## monoclinic YHOSe(010) in P2$_1$/m, 9.9 Å film
HSE results
theoretical smallest direct gap: 3.605 eV

## InAlAsSb in Pmn21, (100) surface, 19.5 Å film
PET-MAD-S 1.6 (machine-learned potential) results
surface energy: 0.54 J/m²

## monoclinic B$_3$AlNAsP$_2$ in Pm
r²SCAN results
volume: 12.2 Å³ per atom

## A15 Ta$_3$Au, beryllium replacing gold (BeAu), 1 in 8
HSE12 results
density of states within about 0.4 eV of the Fermi level: 0.679 states/eV per atom

## hexagonal BaMg$_3$ in P6$_3$/mmc
SCAN+rVV10 results
remark: doubtful: it includes the strain energy of another functional's geometry
formation energy: 0.03 eV per atom

## rhombohedral Ti$_2$W$_3$ in R$\bar{3}$m
GGA-PBEsol results
volume: 15.6 Å³ per atom

## triclinic Ga$_7$NP$_2$As$_4$ in P1, tin replacing arsenic (SnAs) (site 4 of 4), 1 in 8
HSE results
remark: doubtful: the cells may differ in a second way, such as a distortion that only some of them made, so their differences needn't come from the stated change
theoretical widest gap near the Fermi level: 0.520 eV

## tetragonal HfTiCu$_3$(100) in P4/nmm, 6.3 Å film
r²SCAN results
surface energy: 2.23 J/m²

## trigonal V$_2$Ru in P$\bar{3}$m1, neutral vanadium vacancy ($\mathrm{Vac_{V}}$) (next to 5 Ru and 9 V), 36-atom cell
r2SCAN+SOC results
remark: doubtful: the average over energy may be far from the value at the Fermi level itself, and can even change the other way
density of states within about 0.4 eV of the Fermi level: 0.692 states/eV per atom

## hexagonal Y$_2$Rh$_3$Si(10$\bar{1}$0) in P6$_3$/mmc, 4.7 Å film
GGA-PBEsol results
surface energy: 1.84 J/m²

## monoclinic Sn$_4$Si$_9$C in Cm
BEEF-vdW results
theoretical band gap: 0.00 eV

## willemite-type zinc orthogermanate, antimony replacing germanium (SbGe), 1 in 6
GGA-PBEsol results
theoretical widest gap near the Fermi level: 1.560 eV
theoretical gap between filled and empty levels: 0.000 eV
experiment: undoped Zn2GeO4 (R-3): band gap 4.68 eV

## tetragonal HgGeSb$_2$(110) in I$\bar{4}$2d, 4.5 Å film
GGA-PBEsol results
ionization energy: 4.84 eV

## tetragonal Co$_4$Pt$_5$Cu in P4/mmm
GGA-PBEsol results
density of states within about 0.2 eV of the Fermi level: 0.986 states/eV per atom
spin polarisation near the Fermi level: -57.41 %
largest spin moment on one atom: 1.908 μB

## tetragonal ZrNb$_2$Mo in P4/mmm
GGA-PBEsol results
elastic Debye temperature: 311.8 K

## ceria (CeO2) in Fm-3m, (110) surface, 9.5 Å film
HISS results
theoretical smallest direct gap: 3.930 eV
experiment: bulk CeO2 (cubic fluorite, Fm-3m): smallest direct gap 3.27 eV (powder, UV-vis absorption)